Simulation summary

crystal	space group	method	V/N [Å^3/atom]	measured
Cu₆Sn₅	C2/c	DFT-LDA	16.8	volume = 17.78 Å³/atom (diffraction)